monoclinic Hf$_{4}$ZrS$_{5}$Se$_{5}$ in Cm, As$_\text{Se}$ (site 5 of 5), site fraction 1/10 | HSE06+D3(BJ) | theoretical widest gap near the Fermi level: 0.725 eV | theoretical gap between filled and empty levels: 0.000 eV
cubic Co$_{4}$GaSe$_{8}$ in F$\bar{4}$3m | r2SCAN | density of states within about 0.4 eV of the Fermi level: 0.547 states/eV per atom
tetragonal SrLaNiO$_{4}$ in I4mm, Sn$_\text{Ni}$, site fraction 1/5 | r²SCAN+rVV10 | substitution energy: -1.72 eV
monoclinic LiAgBi$_{2}$Se$_{4}$ in P2/m, neutral Va$_\text{Bi}$ (site 2 of 2), 32-atom cell, chemical potentials of the pure elements | optB88-vdW (remark: doubtful: it includes the strain energy of another functional's geometry) | formation energy: 2.49 eV
TaW3S5Se3 in P3m1, neutral W vacancy (site 3 of 3), 36-atom cell | r²SCAN+D3(BJ) | density of states within about 0.4 eV of the Fermi level: 0.337 states/eV per atom
monoclinic Zr$_{3}$Ta$_{5}$C$_{8}$ in C2/m | v2-sregTM | density of states within about 0.4 eV of the Fermi level: 0.274 states/eV per atom
monoclinic ordered Sn$_{0.4}$Ge$_{0.2}$Si$_{0.4}$ (100) in C2/m, film thickness: 10.4 Å, termination: H | r2SCAN | electron affinity: 3.86 eV
tetragonal copper cadmium germanium sulfide (Cu$_{2}$CdGeS$_{4}$) in I$\bar{4}$2m, (100)-oriented surface, 8.2 Å thick layer | PBEsol | surface energy: 0.87 J/m2
trigonal CsHgBiF$_{6}$ in P312 | PET-MAD-S 1.6 (machine-learned potential) | elastic constant C44: 8.75 GPa | Poisson's ratio (Hill average): 0.395 | longitudinal speed of sound in a polycrystal: 2.350 km/s | transverse speed of sound in a polycrystal: 0.979 km/s | elastic Debye temperature: 115.3 K
Nb3S4 in P63/m, Ta substituting for Nb, 1 in 12 | GFN1-xTB (tight binding) | density of states within about 0.4 eV of the Fermi level: 0.891 states/eV per atom
orthorhombic LiHTe (110) in Pmc2$_{1}$, 3.7 Å thick layer | HSE06 | theoretical band gap: 4.02 eV
rhombohedral Nb$_{6}$C$_{3}$N in R3, P$_\text{C}$ (site 1 of 3), site fraction 1/12 | MS-B86bl | density of states within about 0.4 eV of the Fermi level: 0.426 states/eV per atom
hexagonal V$_{2}$W$_{3}$N$_{5}$ in P$\bar{6}$m2, neutral antisite vanadium on the W sublattice (site 2 of 2), calculated in a cell of 40 atoms | PBEsol | density of states within about 0.4 eV of the Fermi level: 0.418 states/eV per atom
MgTa2Se4 in Pnnm | revPBE0 | theoretical band gap: 1.45 eV
Li3TaO4 in C2/m, (010) surface, 7.6 Å film | HSE06 | theoretical smallest direct gap: 3.563 eV [experiment: bulk Li3TaO4 (alloy, Fm-3m): smallest direct gap 4.95 eV (diffuse reflectance)]
ScPtAgZn, (110) slab, thickness ≈ 9 Å, Au substituted for the outermost Ag | PBEsol | work function: 4.30 eV
cubic MnAuCuAl in F$\bar{4}$3m | SOGGA | largest spin moment on one atom: 3.533 μB | magnetocrystalline anisotropy (positive for an easy axis): 0.000 meV/atom | magnetocrystalline anisotropy per volume (positive for an easy axis): 0.000 MJ/m³ | orbital moment of the most magnetic element: 0.009 μB
tetragonal CaNbRh$_{2}$ (110) in P4/mmm, 4.4 Å thick layer | HSE06 | density of states within about 0.2 eV of the Fermi level: 0.675 states/eV per atom
monoclinic ordered La$_{2}$Te$_{0.75}$S$_{2.25}$ in C2 | PBEsol | volume: 32.2 Å³/atom
tetragonal BaFe$_{2}$Si$_{2}$ (101) in I4/mmm, 3.8 Å thick layer | r2SCAN | magnetic moment: 0.78 μB/atom
tetragonal BaPd$_{2}$InAl (100) in P4/nmm, 6.8 Å thick layer | mBEEF (remark: doubtful: it includes the strain energy of another functional's geometry) | surface energy: 0.73 J/m2
hexagonal Mn$_{3}$Ge in P6$_{3}$/mmc | HSE06 | formation energy: 0.01 eV/atom
In4AlP4Sb in I-4m2 | HSE06 (remark: doubtful: it includes the strain energy of another functional's geometry) | formation energy: -0.34 eV/atom
monoclinic BaN$_{3}$Cl in P2$_{1}$/m, neutral N$_\text{Cl}$, calculated in a cell of 30 atoms | r²SCAN+rVV10 | net spin moment of the cell: 2 μB | largest spin moment on one atom: 1.812 μB